Ge2SnTiO6 [P4/mmm] by SevenNet-0 (machine-learned potential) => formation energy -1.46 eV per atom
molybdenum niobium titanium oxide MoNbTi2O8 [C2/m] by GGA-PBEsol => smallest first-neighbour distance of oxygen 1.956 Å, first-shell O bond distance (max.) 2.030 Å
tin lead silicide SnPbSi6 [R3m], at the lattice parameters of SnGeSi6 by GGA-PBE => compression modulus 84 GPa
elpasolite InNaCs2Cl6 by GGA-PBEsol => VRH shear modulus G 12.23 GPa, Young's modulus (Voigt–Reuss–Hill average) 31.00 GPa, second-order elastic constant C11 43.90 GPa, second-order elastic constant C12 11.32 GPa, second-order elastic constant C44 10.08 GPa
SnSi3CGe3 [Amm2], +1% uniaxial deformation along [010] by GGA-PBE => atomic volume 19.3 Å3/atom
Sr3CaSe4 [Cmmm], -2.4% biaxial strain in the (001) plane by GW (G₀W₀@PBEsol) => calculated band-gap energy 3.38 eV
iron tantalum oxide FeTaO4 [P2_1/c] by DFT-LDA (remark: not the ground state) => calculated band-gap energy 0.00 eV
HfSTe, freestanding sheet, isotropic in-plane strain of -0.5% by r²SCAN => ionization potential 4.84 eV
In2GaSb2Bi [Imm2], -1.5% uniaxial strain along [001] by PET-OMat-S (machine-learned potential) => strain energy 0.813 meV per atom, axial stress under uniaxial loading (tensile positive) -0.468 GPa
AlSb, sheet, +0.75% uniaxial strain in its plane, at right angles to a shortest lattice vector by GGA-PBEsol => E_vac − E_F 4.19 eV
SnSi2O6 [C2], -2% uniaxial deformation along [001] by MACE-MPA-0 (machine-learned potential) => strain energy 1.252 meV per atom, axial stress under uniaxial loading (tensile positive) -1.329 GPa
Fe2S3O9 [P6_3/m] by PBE+U => atomic volume 14.4 Å3/atom
Sc2SbFeO6 [Cm] by PET-OMat-S (machine-learned potential) => compression modulus 54 GPa
intermetallic Be2Gd5Ru3 [I2_13] by PBE+U => length of lattice vector a 9.484 Å
wurtzite SiC by GGA-PBEsol => relative energy E_rel (reference: P3m1 structure) 2.12 meV per atom
AlBaBO3F2 [P-62c], under biaxial strain of -1% in the (0001) plane by GGA-PBEsol => length of lattice vector a 4.830 Å, cell parameter along the c axis 9.419 Å, calculated density 4.558 g/cm3, nearest-neighbor distance averaged over all atoms 1.729 Å, smallest first-neighbour distance of oxygen 1.375 Å, first-shell O bond distance (max.) 1.375 Å [expt.: unstrained AlBaBO3F2 (P-62c): a = 4.888, c = 9.403 Å (single crystal, 296 K, single-crystal X-ray diffraction)]
MgMnF4 [Cmmm], on the lattice of MgCoF4 by HSE => max. atomic spin moment m_s 4.639 μB
CdZn3S2Te2 [Amm2], Imm2 order by GGA-PBEsol => formation energy -0.51 eV per atom
BaSrTi2O6 [P4mm], +0.8% biaxial strain in the (001) plane by r²SCAN => strain energy 1.590 meV per atom, average in-plane stress (tensile positive) 2.548 GPa
rhenium chloride ReCl6 [R-3], -1% uniaxial deformation along [0001] by rev-vdW-DF2 => atomic volume 23.4 Å3/atom
MgGeO2 [Cmc2_1] by GW (G₀W₀@PBE) => calculated smallest direct gap 3.382 eV
gold bromide AuBr, freestanding sheet, uniaxial strain of +1.5% in the sheet plane, transverse to the shortest primitive vector by GGA-PBEsol => length of lattice vector a 5.811 Å, cell length b 5.889 Å, thickness between the outermost atoms 4.040 Å
lithium ruthenium phosphide LiRuP [P-62m] by GGA-PBE => atomic volume 12.8 Å3/atom
BiInSTe2, freestanding sheet by DFT-LDA (remark: doubtful: it includes the strain energy of another functional's geometry) => formation energy -0.20 eV per atom
tungsten molybdenum oxide WMo3O8 [Cmmm], at the lattice parameters of WRu3O8 by revPBE => calculated band-gap energy 0.00 eV
GeS2 [P6_222] by GGA-PBEsol => CBM effective mass 0.17 m₀
intermetallic Li3Bi [P6_3/mmc], +2.4% uniaxial deformation along [11-20] by GW (G₀W₀@PBE) => calculated band-gap energy 0.78 eV [expt.: unstrained Li3Bi (Fm-3m): band gap = 0.7 eV (thermal gap)]
B2 ZnAg by r²SCAN => compression modulus 110 GPa
V2S3Te [P3m1] by DFT-LDA => calculated band-gap energy 0.00 eV
SnGeO4 [P-421m], +4.5% shear strain between [001] and [110] by SevenNet-l3i5 (machine-learned potential) => strain energy 7.080 meV per atom, shear stress σ_s 4.518 GPa
Bi2SeS2, sheet by GGA-PBE => electron affinity χ 3.83 eV
Ni4SiGe3 [Pmn2_1] by PET-OMat-S (machine-learned potential) => atomic volume 13.3 Å3/atom